Calculated properties

PET-MAD-S 1.6 (machine-learned potential) run on tetragonal Ti3SrBa2O9 in P4mm, No. 99, (001) plane strained biaxially by -0.8% finished: volume = 12.5 Å³ per atom
PBEsol run on tetragonal thallium(I) metaphosphate in P-421c, No. 114 finished: lattice constant a = 7.580 Å, lattice constant c = 11.07 Å, density = 5.916 g/cm³, mean distance to the nearest neighbour = 1.774 Å, shortest distance from P to its first shell of neighbours = 1.497 Å, longest distance from P to its first shell of neighbours = 1.626 Å; vs expt.: a = 7.635, c = 11.087 Å
PBE run on GdNi in Cmcm, -1.2% uniaxial strain along [001] finished: volume = 20.6 Å³ per atom; vs expt.: unstrained GdNi (Cmcm): volume = 20.66 Å³/atom (diffraction)
PET-OMat-S (machine-learned potential) run on rhombohedral Co3Ge2Se2 in R-3m, No. 166, uniaxial strain ∥ [0001]: +2.4%, transverse dimensions constant finished: energy relative to the unstrained cell = 3.831 meV/atom, uniaxial stress, positive in tension = 3.256 GPa
LDA run on SnPtSe4, sheet, -2% biaxial strain in its plane finished: ionization energy = 5.48 eV
PBEsol+SOC run on cubic thallium monochloride in Fm-3m, No. 225 finished: shear modulus (Hill average) = 7.55 GPa, Young's modulus (Hill average) = 20.48 GPa, elastic constant C11 = 51.52 GPa, elastic constant C12 = 9.83 GPa, elastic constant C44 = 3.20 GPa; vs expt.: TlCl (CsCl type, Pm-3m): shear modulus = 9.43 GPa (298 K, Hill average from single-crystal constants, ultrasonic pulse); TlCl (Pm-3m): Young's modulus = 24 GPa
LDA run on hexagonal Ga2B2N3As in P-6m2, No. 187, lattice fixed to that of Al2B2N3As finished: hole mass (harmonic mean over directions) = 0.148 m_e
PBEsol run on SrBaTi2O6 in Pmm2, on the lattice of SrBaZr2O6 finished: mean distance to the nearest neighbour = 2.092 Å, mean distance from the Ti site to its 6 nearest neighbours = 2.089 Å
rev-vdW-DF2 run on monoclinic GST225 in Cm, No. 8, (001) plane strained biaxially by +1% (remark: doubtful) finished: energy relative to the unstrained cell = 1.716 meV/atom
LDA run on monoclinic SnTiS2Se2 in Pm, No. 6, lattice fixed to that of HfSnS2Se2 finished: density of states within about 0.2 eV of the Fermi level = 0.291 states/eV per atom
PBE run on WSSe, sheet, -1% biaxial strain in its plane (remark: without LO-TO splitting) finished: highest zone-center phonon = 412 cm⁻¹
r²SCAN run on orthorhombic Pd5PtSi3 in Amm2, No. 38 finished: calculated band gap = 0.00 eV
PBE+D3(BJ) run on rhombohedral moly disulfide, uniaxial [11-20] strain of +0.8% (remark: doubtful) finished: electron effective mass = 0.64 electron masses; vs expt.: MoS2 (P63/mmc): electron mass = 0.85 m_e (approximate, electron-doped surface layer, density of order 1e13 cm-2, ARPES)
LDA run on hexagonal FeZr6Te2 in P-62m, No. 189, under +1.5% shear between [0001] and [11-20] finished: density of states within about 0.2 eV of the Fermi level = 0.904 states/eV per atom
WC run on monoclinic Ni3Pt4CoSi8 in Pm, No. 6 finished: calculated band gap = 0.00 eV
PBEsol run on tetragonal chromium(III) tantalate in I41md, No. 109, (001) plane strained biaxially by +3% finished: volume = 11.2 Å³ per atom